DFT results

According to r²SCAN, Ge3Si3N8 (space group P31c) (+1% biaxial strain in the (0001) plane) has a volume per atom of 11 Å3/atom.
According to PBE, 2H-LiNbS2 (at 2 GPa) has a volume per atom of 16 Å3/atom. Measurements on LiNbS2 (P63/mmc) at ambient pressure find a volume of 15.49 Å³/atom (diffraction).
According to PBE, In2TeN (space group R-3m) has a volume per atom of 21 Å3/atom.
According to r2SCAN+rVV10, GeSb2S2Te2 (space group R3m) (+3% biaxial strain in the (0001) plane) has a volume per atom of 28 Å3/atom.
According to SevenNet-0 (machine-learned potential), NaLiNi4O6 (space group P-3m1) has a volume per atom of 10 Å3/atom.
At the PBE level, pre-perovskite PbTiO3 (space group I4/m) (+1.5% biaxial strain in the (001) plane) shows a volume per atom of 16 Å3/atom. Experiment gives unstrained PbTiO3 (I4/m) a volume of 14.65 Å³/atom (293 K, diffraction).
At the CHGNet 0.3.0 (machine-learned potential) level, NaLiBa2As2 (space group P-62m) (-1.5% biaxial strain in the (10-10) plane) shows a volume per atom of 29 Å3/atom.
According to PET-MAD-S 1.6 (machine-learned potential), AlNb3 (space group Fm-3m) has a volume per atom of 17 Å3/atom.
At the PBEsol level, Ti (space group Fm-3m) (-0.8% uniaxial strain along [110]) shows a volume per atom of 17 Å3/atom. Experiment gives unstrained Ti (P63/mmc) a volume of 17.66 Å³/atom (diffraction).
According to PBE, Au3PdSn4 (space group P2/m) (-1% uniaxial strain along [100]) has a volume per atom of 23 Å3/atom.
At the PBEsol level, CrNiSe2 (space group P-3m1) (+1.6% uniaxial strain along [1-100]) shows a volume per atom of 16 Å3/atom.
According to PBE, Ta3VSe10 (space group Pmm2) has a volume per atom of 26 Å3/atom.
According to PBE, CoFe (space group P-6m2) has a volume per atom of 11 Å3/atom. In experiments on CoFe (Pm-3m), the volume is 11.66 Å³/atom (diffraction).
At the PBEsol level, Mg3Zn5S4Se4 (space group Pm) shows a volume per atom of 22 Å3/atom.
At the PBEsol level, matlockite (PbFCl) (space group P4/nmm) (at 4 GPa) shows a volume per atom of 19 Å3/atom. Measurements on PbFCl (P4/nmm) at ambient pressure find a volume of 20.31 Å³/atom (diffraction).
According to LDA, beta-MnO2 has a volume per atom of 9 Å3/atom. Experiment gives it a volume of 9.30 Å³/atom (diffraction).